| compound | space group | case | method | remark | result | observed |
|---|---|---|---|---|---|---|
| MgTe | Fm-3m | - | MACE-MPA-0 (machine-learned potential) | - | volume 26.8 Å³ per atom | MgTe (P63mc): volume 33.00 Å³/atom (diffraction) |
| boron monoarsenide | P6_3/mmc, #194 | ε_[11-20] = +4.5%, uniaxial | LDA | - | energy relative to the unstrained cell 33.57 meV/atom; uniaxial stress, positive in tension 13.25 GPa | - |
| In2B3N5 | Fmm2, #42 | under an applied pressure of 0.5 GPa | rev-vdW-DF2 | - | lattice constant a 6.233 Å; lattice constant b 14.25 Å; lattice constant c 5.135 Å; density 4.838 g/cm³; mean distance to the nearest neighbour 1.574 Å; shortest distance from In to its first shell of neighbours 1.979 Å | - |
| iridium platinum palladium silicide (IrPt2PdSi4) | Pm, #6 | - | PBE | - | volume 15.0 Å³ per atom | - |
| α-caesium lead bromide | - | - | HSE06 | - | computed smallest direct gap 2.331 eV | - |
| NiCu3 intermetallic | Pmmm, #47 | - | r2SCAN | - | mean Fermi velocity 5.172 10⁵ m/s | - |
| AlBN2 | P-6m2, #187 | - | HSE06 | - | computed band gap 3.80 eV | - |
| zinc manganese oxide (Zn6MnO8) | Fm-3m, #225 | - | PET-OMat-S (machine-learned potential) | - | bulk modulus 146 GPa | - |
| In6P5As | P3m1, #156 | - | vdW-DF-C09 | - | computed band gap 0.27 eV | - |
| La2Ag4PbGa intermetallic | R-3m, #166 | - | PET-OMat-S (machine-learned potential) | - | volume 23.6 Å³ per atom | - |
| elemental sulfur | Pmma, #51 | - | PBE | doubtful | mean Fermi velocity 8.571 10⁵ m/s | - |
| SbBiSeTe2 | R3m, #160 | - | PBE+D3(BJ) | - | formation energy -0.24 eV per atom | - |
| spinel trizirconium tetranitride | - | - | PBE | - | computed smallest direct gap 0.785 eV | Zr3N4 (cubic (c-Zr3N4), I-43d): band gap 1.6 eV |
| FeNiCdZn intermetallic | Pmm2, #25 | under biaxial strain of -1.2% in the (001) plane | PBE | - | longest distance from Ni to its first shell of neighbours 3.010 Å; strain normal to the (001) plane 1.479 % | - |
| niobium nickel silicide (NbNiSi) | F-43m, #216 | - | PET-OMat-S (machine-learned potential) | - | lowest optical phonon at the zone centre (negative if imaginary) 245.9 cm⁻¹ | - |
| HfGe2SiO8 | Pmmm, #47 | - | LDA | doubtful: it includes the strain energy of another functional's geometry | formation energy -2.68 eV per atom | - |
| tetragonal tungsten monoboride | - | ε_[001] = -4.5%, uniaxial | PBEsol | - | density of states within about 0.2 eV of the Fermi level 0.302 states/eV per atom; energy relative to the unstrained cell 36.44 meV/atom; uniaxial stress, positive in tension -26.13 GPa | - |
| magnesium cadmium aluminum oxide (MgCdAl4O8) | F-43m, #216 | - | r2SCAN | - | lowest optical phonon at the zone centre (negative if imaginary) 175.2 cm⁻¹ | - |
| zirconium hafnium oxide (ZrHf2O6) | C222, #21 | lattice fixed to that of GeHf2O6 | HSE06@PBE | - | computed smallest direct gap 6.102 eV | - |
| CoPd intermetallic | P-6m2, #187 | ε_[0001] = -1.5%, uniaxial | EAM (force field) | - | energy relative to the unstrained cell 1.669 meV/atom; uniaxial stress, positive in tension -2.707 GPa | - |
| lead zirconate titanate 50/50 | I4/m, #87 | - | r2SCAN | - | computed band gap 2.46 eV | - |
| InSbSe2Te | R3m, #160 | under biaxial strain of -2% in the (0001) plane | PBE+D3(BJ) | - | energy relative to the unstrained cell 5.880 meV/atom; mean in-plane stress, positive in tension -1.756 GPa | - |
| cubic CsSnBr3 | Pm-3m | - | PBE+SOC | - | Poisson's ratio (Hill average) 0.308; longitudinal speed of sound in a polycrystal 2.786 km/s; transverse speed of sound in a polycrystal 1.467 km/s; elastic Debye temperature 141.3 K | - |
| SnHf2SiO8 | Pmmm, #47 | - | r2SCAN | - | lattice constant a 3.086 Å; lattice constant b 6.542 Å; lattice constant c 6.693 Å; density 7.763 g/cm³; mean distance to the nearest neighbour 1.954 Å | - |